{"compound": "chalcopyrite ZnGeAs₂", "system": "temperature: 300", "experiment": "thermal conductivity 0.11 W/(cm K) (300 K)", "method": "Boltzmann equation in r²SCAN", "mean lattice thermal conductivity at 300 K by the Boltzmann equation in r2SCAN [W/(m K)]": 19.57, "lattice thermal conductivity in its worst direction at 300 K by the Boltzmann equation in r2SCAN [W/(m K)]": 19.31, "ratio of the best direction's lattice thermal conductivity to the worst's at 300 K by the Boltzmann equation in r2SCAN": 1.04, "mean width of the phonons, as a share of their frequency, at 300 K by the Boltzmann equation in r2SCAN [%]": 0.69, "share of the lattice thermal conductivity that is tunnelling between modes at 300 K by the Boltzmann equation in r2SCAN [%]": 1.22}
{"compound": "YScSe₃", "space_group": "Pnma", "system": "temperature: 300", "method": "Boltzmann equation in r²SCAN+rVV10", "mean lattice thermal conductivity at 300 K by the Boltzmann equation in r2SCAN [W/(m K)]": 1.85, "lattice thermal conductivity in its worst direction at 300 K by the Boltzmann equation in r2SCAN [W/(m K)]": 1.72, "ratio of the best direction's lattice thermal conductivity to the worst's at 300 K by the Boltzmann equation in r2SCAN": 1.23, "mean width of the phonons, as a share of their frequency, at 300 K by the Boltzmann equation in r2SCAN [%]": 2.10, "share of the lattice thermal conductivity that is tunnelling between modes at 300 K by the Boltzmann equation in r2SCAN [%]": 15.39}
{"compound": "GaAl2N3", "space_group": "Cm", "system": "temperature: 300, grain: 100", "method": "Boltzmann equation in r²SCAN", "mean lattice thermal conductivity at 300 K by the Boltzmann equation in r2SCAN [W/(m K)]": 129.13, "lattice thermal conductivity in its worst direction at 300 K by the Boltzmann equation in r2SCAN [W/(m K)]": 105.73, "ratio of the best direction's lattice thermal conductivity to the worst's at 300 K by the Boltzmann equation in r2SCAN": 1.48, "mean width of the phonons, as a share of their frequency, at 300 K by the Boltzmann equation in r2SCAN [%]": 0.30, "share of the lattice thermal conductivity that is tunnelling between modes at 300 K by the Boltzmann equation in r2SCAN [%]": 0.00, "mean lattice thermal conductivity in grains of 100 nm at 300 K by the Boltzmann equation in r2SCAN [W/(m K)]": 33.80}
{"compound": "Mg5VO6", "space_group": "C2/m", "system": "temperature: 300", "method": "Boltzmann equation in r²SCAN", "remark": "without scattering by spins", "mean lattice thermal conductivity at 300 K by the Boltzmann equation in r2SCAN [W/(m K)]": 29.98, "lattice thermal conductivity in r2SCAN at 300 K in the worst direction [W/(m K)]": 26.59, "ratio of the lattice thermal conductivity in r2SCAN at 300 K in the best direction to that in the worst": 1.32}
{"compound": "GaAlSb2", "space_group": "I-42d", "system": "temperature: 300", "method": "Boltzmann equation in r²SCAN+rVV10", "mean lattice thermal conductivity at 300 K by the Boltzmann equation in r2SCAN [W/(m K)]": 41.79, "lattice thermal conductivity in r2SCAN with dispersion forces at 300 K in the worst direction [W/(m K)]": 39.77, "ratio of the lattice thermal conductivity in r2SCAN with dispersion forces at 300 K in the best direction to that in the worst": 1.08, "mean width of the phonons, as a share of their frequency, in r2SCAN with dispersion forces at 300 K [%]": 0.4, "share of the lattice thermal conductivity that is tunnelling between modes at 300 K by the Boltzmann equation in r2SCAN [%]": 0.37}
{"compound": "AgCu₂SbS₄", "space_group": "I4̄", "system": "temperature: 300", "method": "Boltzmann equation in r²SCAN+rVV10", "remark": "without scattering by electrons", "mean lattice thermal conductivity at 300 K by the Boltzmann equation in r2SCAN [W/(m K)]": 1.68, "lattice thermal conductivity in r2SCAN with dispersion forces at 300 K in the worst direction [W/(m K)]": 1.59, "ratio of the lattice thermal conductivity in r2SCAN with dispersion forces at 300 K in the best direction to that in the worst": 1.08}
{"compound": "PbZrO4", "space_group": "P2/c", "system": "temperature: 300, grain: 20", "method": "Boltzmann equation in r²SCAN", "mean lattice thermal conductivity at 300 K by the Boltzmann equation in r2SCAN [W/(m K)]": 9.09, "lattice thermal conductivity in its worst direction at 300 K by the Boltzmann equation in r2SCAN [W/(m K)]": 6.97, "ratio of the best direction's lattice thermal conductivity to the worst's at 300 K by the Boltzmann equation in r2SCAN": 1.53, "mean width of the phonons, as a share of their frequency, at 300 K by the Boltzmann equation in r2SCAN [%]": 1.73, "share of the lattice thermal conductivity that is tunnelling between modes at 300 K by the Boltzmann equation in r2SCAN [%]": 4.01, "mean lattice thermal conductivity in r2SCAN at 300 K in grains of 20 nm [W/(m K)]": 3.65}
{"compound": "SiTe", "space_group": "Pnma", "method": "Boltzmann equation in r²SCAN+D4", "remark": "without scattering by electrons", "mean lattice thermal conductivity at 300 K by the Boltzmann equation in r2SCAN [W/(m K)]": 3.59, "lattice thermal conductivity in its worst direction at 300 K by the Boltzmann equation in r2SCAN [W/(m K)]": 0.78, "ratio of the best direction's lattice thermal conductivity to the worst's at 300 K by the Boltzmann equation in r2SCAN": 10.20}
{"compound": "BaZnCl4", "space_group": "I41/a", "system": "temperature: 300", "method": "Boltzmann equation in r²SCAN+rVV10", "mean lattice thermal conductivity at 300 K by the Boltzmann equation in r2SCAN [W/(m K)]": 0.99, "lattice thermal conductivity in r2SCAN with dispersion forces at 300 K in the worst direction [W/(m K)]": 0.84, "ratio of the lattice thermal conductivity in r2SCAN with dispersion forces at 300 K in the best direction to that in the worst": 1.28, "mean width of the phonons, as a share of their frequency, in r2SCAN with dispersion forces at 300 K [%]": 4.6, "share of the lattice thermal conductivity that is tunnelling between modes at 300 K by the Boltzmann equation in r2SCAN [%]": 20.00}
{"compound": "TiSnO4", "space_group": "P-421m", "system": "temperature: 300, grain: 20", "method": "Boltzmann equation in r²SCAN", "mean lattice thermal conductivity at 300 K by the Boltzmann equation in r2SCAN [W/(m K)]": 7.72, "lattice thermal conductivity in its worst direction at 300 K by the Boltzmann equation in r2SCAN [W/(m K)]": 7.38, "ratio of the best direction's lattice thermal conductivity to the worst's at 300 K by the Boltzmann equation in r2SCAN": 1.07, "mean width of the phonons, as a share of their frequency, at 300 K by the Boltzmann equation in r2SCAN [%]": 3.45, "share of the lattice thermal conductivity that is tunnelling between modes at 300 K by the Boltzmann equation in r2SCAN [%]": 8.98, "mean lattice thermal conductivity in r2SCAN at 300 K in grains of 20 nm [W/(m K)]": 3.97}
{"compound": "CuGePS", "space_group": "Pca2₁", "system": "temperature: 300", "method": "Boltzmann equation in r²SCAN+rVV10", "mean lattice thermal conductivity at 300 K by the Boltzmann equation in r2SCAN [W/(m K)]": 13.90, "lattice thermal conductivity in its worst direction at 300 K by the Boltzmann equation in r2SCAN [W/(m K)]": 13.01, "ratio of the best direction's lattice thermal conductivity to the worst's at 300 K by the Boltzmann equation in r2SCAN": 1.15, "mean width of the phonons, as a share of their frequency, at 300 K by the Boltzmann equation in r2SCAN [%]": 1.30, "share of the lattice thermal conductivity that is tunnelling between modes at 300 K by the Boltzmann equation in r2SCAN [%]": 1.00}
{"compound": "ordered Cd₀.₈Zn₀.₂Se", "space_group": "I4̄", "system": "temperature: 300, grain: 50", "method": "Boltzmann equation in r²SCAN+rVV10", "mean lattice thermal conductivity at 300 K by the Boltzmann equation in r2SCAN [W/(m K)]": 4.61, "lattice thermal conductivity in its worst direction at 300 K by the Boltzmann equation in r2SCAN [W/(m K)]": 4.06, "ratio of the best direction's lattice thermal conductivity to the worst's at 300 K by the Boltzmann equation in r2SCAN": 1.20, "mean width of the phonons, as a share of their frequency, at 300 K by the Boltzmann equation in r2SCAN [%]": 2.44, "share of the lattice thermal conductivity that is tunnelling between modes at 300 K by the Boltzmann equation in r2SCAN [%]": 2.78, "mean lattice thermal conductivity in grains of 50 nm at 300 K by the Boltzmann equation in r2SCAN [W/(m K)]": 1.58}
{"compound": "Mg₂GaSbN₄", "space_group": "Pc", "system": "temperature: 300, grain: 20", "method": "Boltzmann equation in r²SCAN", "mean lattice thermal conductivity at 300 K by the Boltzmann equation in r2SCAN [W/(m K)]": 49.97, "lattice thermal conductivity in its worst direction at 300 K by the Boltzmann equation in r2SCAN [W/(m K)]": 47.79, "ratio of the best direction's lattice thermal conductivity to the worst's at 300 K by the Boltzmann equation in r2SCAN": 1.11, "mean width of the phonons, as a share of their frequency, at 300 K by the Boltzmann equation in r2SCAN [%]": 0.45, "share of the lattice thermal conductivity that is tunnelling between modes at 300 K by the Boltzmann equation in r2SCAN [%]": 0.27, "mean lattice thermal conductivity in r2SCAN at 300 K in grains of 20 nm [W/(m K)]": 6.49}
{"compound": "MgHg₂Te₃", "space_group": "Imm2", "system": "temperature: 300", "method": "Boltzmann equation in r²SCAN+rVV10", "mean lattice thermal conductivity at 300 K by the Boltzmann equation in r2SCAN [W/(m K)]": 0.58, "lattice thermal conductivity in its worst direction at 300 K by the Boltzmann equation in r2SCAN [W/(m K)]": 0.44, "ratio of the best direction's lattice thermal conductivity to the worst's at 300 K by the Boltzmann equation in r2SCAN": 1.59, "mean width of the phonons, as a share of their frequency, at 300 K by the Boltzmann equation in r2SCAN [%]": 7.79, "share of the lattice thermal conductivity that is tunnelling between modes at 300 K by the Boltzmann equation in r2SCAN [%]": 15.14}
{"compound": "MnSnF6", "space_group": "R-3", "system": "temperature: 300", "method": "Boltzmann equation in r²SCAN", "remark": "without scattering by spins", "mean lattice thermal conductivity at 300 K by the Boltzmann equation in r2SCAN [W/(m K)]": 3.64, "lattice thermal conductivity in its worst direction at 300 K by the Boltzmann equation in r2SCAN [W/(m K)]": 3.23, "ratio of the best direction's lattice thermal conductivity to the worst's at 300 K by the Boltzmann equation in r2SCAN": 1.38}
{"compound": "Al8SbAs7", "space_group": "F-43m", "system": "temperature: 300, grain: 2", "method": "Boltzmann equation in r²SCAN", "mean lattice thermal conductivity at 300 K by the Boltzmann equation in r2SCAN [W/(m K)]": 57.08, "lattice thermal conductivity in its worst direction at 300 K by the Boltzmann equation in r2SCAN [W/(m K)]": 57.08, "ratio of the best direction's lattice thermal conductivity to the worst's at 300 K by the Boltzmann equation in r2SCAN": 1.00, "mean width of the phonons, as a share of their frequency, at 300 K by the Boltzmann equation in r2SCAN [%]": 0.30}
{"compound": "ZnGa₂GeN₄", "space_group": "Pmn2₁", "system": "temperature: 300, grain: 20", "method": "Boltzmann equation in r²SCAN", "mean lattice thermal conductivity at 300 K by the Boltzmann equation in r2SCAN [W/(m K)]": 92.23, "lattice thermal conductivity in its worst direction at 300 K by the Boltzmann equation in r2SCAN [W/(m K)]": 88.46, "ratio of the best direction's lattice thermal conductivity to the worst's at 300 K by the Boltzmann equation in r2SCAN": 1.11, "mean width of the phonons, as a share of their frequency, at 300 K by the Boltzmann equation in r2SCAN [%]": 0.45, "share of the lattice thermal conductivity that is tunnelling between modes at 300 K by the Boltzmann equation in r2SCAN [%]": 0.25, "mean lattice thermal conductivity in r2SCAN at 300 K in grains of 20 nm [W/(m K)]": 9.63}
{"compound": "WSeS", "space_group": "Pnma", "system": "temperature: 300", "method": "Boltzmann equation in r²SCAN+rVV10", "mean lattice thermal conductivity at 300 K by the Boltzmann equation in r2SCAN [W/(m K)]": 48.19, "lattice thermal conductivity in its worst direction at 300 K by the Boltzmann equation in r2SCAN [W/(m K)]": 2.41, "ratio of the best direction's lattice thermal conductivity to the worst's at 300 K by the Boltzmann equation in r2SCAN": 33.29, "mean width of the phonons, as a share of their frequency, at 300 K by the Boltzmann equation in r2SCAN [%]": 0.18, "share of the lattice thermal conductivity that is tunnelling between modes at 300 K by the Boltzmann equation in r2SCAN [%]": 0.06}
{"compound": "Mg₂TeO₅", "space_group": "C2/c", "system": "temperature: 300", "method": "Boltzmann equation in r²SCAN", "mean lattice thermal conductivity at 300 K by the Boltzmann equation in r2SCAN [W/(m K)]": 10.42, "lattice thermal conductivity in r2SCAN at 300 K in the worst direction [W/(m K)]": 8.62, "ratio of the best direction's lattice thermal conductivity to the worst's at 300 K by the Boltzmann equation in r2SCAN": 1.58, "mean width of the phonons, as a share of their frequency, at 300 K by the Boltzmann equation in r2SCAN [%]": 1.47, "share of the lattice thermal conductivity that is tunnelling between modes at 300 K by the Boltzmann equation in r2SCAN [%]": 4.65}
{"compound": "CdGaAsS", "space_group": "Pca2₁", "system": "temperature: 300", "method": "Boltzmann equation in r²SCAN", "mean lattice thermal conductivity at 300 K by the Boltzmann equation in r2SCAN [W/(m K)]": 8.38, "lattice thermal conductivity in r2SCAN at 300 K in the worst direction [W/(m K)]": 7.00, "ratio of the best direction's lattice thermal conductivity to the worst's at 300 K by the Boltzmann equation in r2SCAN": 1.21, "mean width of the phonons, as a share of their frequency, at 300 K by the Boltzmann equation in r2SCAN [%]": 1.00, "share of the lattice thermal conductivity that is tunnelling between modes at 300 K by the Boltzmann equation in r2SCAN [%]": 1.00}
{"compound": "ordered Mg₀.₄Zn₀.₆Se", "space_group": "C2", "system": "temperature: 300, grain: 20", "method": "Boltzmann equation in r²SCAN", "mean lattice thermal conductivity at 300 K by the Boltzmann equation in r2SCAN [W/(m K)]": 12.22, "lattice thermal conductivity in its worst direction at 300 K by the Boltzmann equation in r2SCAN [W/(m K)]": 11.37, "ratio of the best direction's lattice thermal conductivity to the worst's at 300 K by the Boltzmann equation in r2SCAN": 1.19, "mean width of the phonons, as a share of their frequency, at 300 K by the Boltzmann equation in r2SCAN [%]": 0.83, "share of the lattice thermal conductivity that is tunnelling between modes at 300 K by the Boltzmann equation in r2SCAN [%]": 0.96, "mean lattice thermal conductivity in r2SCAN at 300 K in grains of 20 nm [W/(m K)]": 2.57}
{"compound": "Ge2Te3", "space_group": "R-3m", "system": "temperature: 300", "method": "Boltzmann equation in r²SCAN+rVV10", "remark": "without scattering by electrons; metallic, and in good metals electrons carry most of the heat; the lattice part leaves out scattering by electrons, so may be too high", "mean lattice thermal conductivity at 300 K by the Boltzmann equation in r2SCAN [W/(m K)]": 1.89, "lattice thermal conductivity in its worst direction at 300 K by the Boltzmann equation in r2SCAN [W/(m K)]": 0.69, "ratio of the lattice thermal conductivity in r2SCAN with dispersion forces at 300 K in the best direction to that in the worst": 3.63}
{"compound": "TlDy₃Te₂", "space_group": "C2/m", "system": "temperature: 300", "method": "Boltzmann equation in r²SCAN", "remark": "without scattering by electrons; metallic, and in good metals electrons carry most of the heat; the lattice part leaves out scattering by electrons, so may be too high", "mean lattice thermal conductivity at 300 K by the Boltzmann equation in r2SCAN [W/(m K)]": 6.72, "lattice thermal conductivity in r2SCAN at 300 K in the worst direction [W/(m K)]": 5.73, "ratio of the best direction's lattice thermal conductivity to the worst's at 300 K by the Boltzmann equation in r2SCAN": 1.42}
{"compound": "ordered Mg₀.₅Zn₀.₅S", "space_group": "Pna2₁", "system": "temperature: 300", "method": "Boltzmann equation in r²SCAN", "mean lattice thermal conductivity at 300 K by the Boltzmann equation in r2SCAN [W/(m K)]": 12.74, "lattice thermal conductivity in its worst direction at 300 K by the Boltzmann equation in r2SCAN [W/(m K)]": 12.15, "ratio of the best direction's lattice thermal conductivity to the worst's at 300 K by the Boltzmann equation in r2SCAN": 1.11, "mean width of the phonons, as a share of their frequency, at 300 K by the Boltzmann equation in r2SCAN [%]": 1.06, "share of the lattice thermal conductivity that is tunnelling between modes at 300 K by the Boltzmann equation in r2SCAN [%]": 1.38}
{"compound": "MgZn2Se3", "space_group": "Cmc21", "system": "temperature: 300", "experiment": "MgZn2Se3 (alloy, P63mc): thermal conductivity 2.287 W/(m K) (295 K, photopyroelectric calorimetry)", "method": "Boltzmann equation in r²SCAN+rVV10", "mean lattice thermal conductivity at 300 K by the Boltzmann equation in r2SCAN [W/(m K)]": 11.88, "lattice thermal conductivity in its worst direction at 300 K by the Boltzmann equation in r2SCAN [W/(m K)]": 11.07, "ratio of the best direction's lattice thermal conductivity to the worst's at 300 K by the Boltzmann equation in r2SCAN": 1.16, "mean width of the phonons, as a share of their frequency, at 300 K by the Boltzmann equation in r2SCAN [%]": 0.94, "share of the lattice thermal conductivity that is tunnelling between modes at 300 K by the Boltzmann equation in r2SCAN [%]": 1.06}
{"compound": "AgInSnS₄", "space_group": "P4₁22", "system": "temperature: 300, grain: 20", "method": "Boltzmann equation in r²SCAN", "mean lattice thermal conductivity at 300 K by the Boltzmann equation in r2SCAN [W/(m K)]": 2.08, "lattice thermal conductivity in its worst direction at 300 K by the Boltzmann equation in r2SCAN [W/(m K)]": 2.01, "ratio of the best direction's lattice thermal conductivity to the worst's at 300 K by the Boltzmann equation in r2SCAN": 1.11, "mean width of the phonons, as a share of their frequency, at 300 K by the Boltzmann equation in r2SCAN [%]": 3.00, "share of the lattice thermal conductivity that is tunnelling between modes at 300 K by the Boltzmann equation in r2SCAN [%]": 12.29, "mean lattice thermal conductivity in r2SCAN at 300 K in grains of 20 nm [W/(m K)]": 0.892}
{"compound": "Cd5OS4", "space_group": "I-4", "system": "temperature: 300", "method": "Boltzmann equation in r²SCAN", "mean lattice thermal conductivity at 300 K by the Boltzmann equation in r2SCAN [W/(m K)]": 6.59, "lattice thermal conductivity in r2SCAN at 300 K in the worst direction [W/(m K)]": 5.52, "ratio of the best direction's lattice thermal conductivity to the worst's at 300 K by the Boltzmann equation in r2SCAN": 1.29, "mean width of the phonons, as a share of their frequency, at 300 K by the Boltzmann equation in r2SCAN [%]": 1.00, "share of the lattice thermal conductivity that is tunnelling between modes at 300 K by the Boltzmann equation in r2SCAN [%]": 1.66}
{"compound": "MgInAlS₄", "space_group": "P4₁22", "system": "temperature: 300", "method": "Boltzmann equation in r²SCAN+rVV10", "mean lattice thermal conductivity at 300 K by the Boltzmann equation in r2SCAN [W/(m K)]": 6.37, "lattice thermal conductivity in its worst direction at 300 K by the Boltzmann equation in r2SCAN [W/(m K)]": 6.27, "ratio of the best direction's lattice thermal conductivity to the worst's at 300 K by the Boltzmann equation in r2SCAN": 1.05, "mean width of the phonons, as a share of their frequency, in r2SCAN with dispersion forces at 300 K [%]": 1.6, "share of the lattice thermal conductivity that is tunnelling between modes in r2SCAN with dispersion forces at 300 K [%]": 6.04}
{"compound": "CuIn₂AsTe₂", "space_group": "Cm", "system": "temperature: 300, grain: 20", "method": "Boltzmann equation in r²SCAN+rVV10", "mean lattice thermal conductivity at 300 K by the Boltzmann equation in r2SCAN [W/(m K)]": 7.25, "lattice thermal conductivity in its worst direction at 300 K by the Boltzmann equation in r2SCAN [W/(m K)]": 6.65, "ratio of the best direction's lattice thermal conductivity to the worst's at 300 K by the Boltzmann equation in r2SCAN": 1.21, "mean width of the phonons, as a share of their frequency, at 300 K by the Boltzmann equation in r2SCAN [%]": 1.73, "share of the lattice thermal conductivity that is tunnelling between modes at 300 K by the Boltzmann equation in r2SCAN [%]": 0.95, "mean lattice thermal conductivity in r2SCAN with dispersion forces at 300 K in grains of 20 nm [W/(m K)]": 1.73}
{"compound": "chalcopyrite CuGaTe₂", "system": "temperature: 300", "experiment": "thermal conductivity 6.7 W/(m K) (300 K, less the electrons' part, lattice part)", "method": "Boltzmann equation in r²SCAN", "mean lattice thermal conductivity at 300 K by the Boltzmann equation in r2SCAN [W/(m K)]": 11.88, "lattice thermal conductivity in its worst direction at 300 K by the Boltzmann equation in r2SCAN [W/(m K)]": 11.86, "ratio of the best direction's lattice thermal conductivity to the worst's at 300 K by the Boltzmann equation in r2SCAN": 1.00, "mean width of the phonons, as a share of their frequency, at 300 K by the Boltzmann equation in r2SCAN [%]": 0.97, "share of the lattice thermal conductivity that is tunnelling between modes at 300 K by the Boltzmann equation in r2SCAN [%]": 1.25}
{"compound": "TiSn₄O₁₀", "space_group": "P4̄2₁m", "system": "temperature: 300", "method": "Boltzmann equation in r²SCAN", "mean lattice thermal conductivity at 300 K by the Boltzmann equation in r2SCAN [W/(m K)]": 6.14, "lattice thermal conductivity in r2SCAN at 300 K in the worst direction [W/(m K)]": 4.64, "ratio of the best direction's lattice thermal conductivity to the worst's at 300 K by the Boltzmann equation in r2SCAN": 1.48, "mean width of the phonons, as a share of their frequency, at 300 K by the Boltzmann equation in r2SCAN [%]": 3.23, "share of the lattice thermal conductivity that is tunnelling between modes at 300 K by the Boltzmann equation in r2SCAN [%]": 15.65}
{"compound": "La3SnS6", "space_group": "Cm", "system": "temperature: 300, grain: 20", "method": "Boltzmann equation in r²SCAN+rVV10", "mean lattice thermal conductivity at 300 K by the Boltzmann equation in r2SCAN [W/(m K)]": 1.21, "lattice thermal conductivity in its worst direction at 300 K by the Boltzmann equation in r2SCAN [W/(m K)]": 1.01, "ratio of the best direction's lattice thermal conductivity to the worst's at 300 K by the Boltzmann equation in r2SCAN": 1.47, "mean width of the phonons, as a share of their frequency, at 300 K by the Boltzmann equation in r2SCAN [%]": 3.10, "share of the lattice thermal conductivity that is tunnelling between modes at 300 K by the Boltzmann equation in r2SCAN [%]": 21.00, "mean lattice thermal conductivity in r2SCAN with dispersion forces at 300 K in grains of 20 nm [W/(m K)]": 0.787}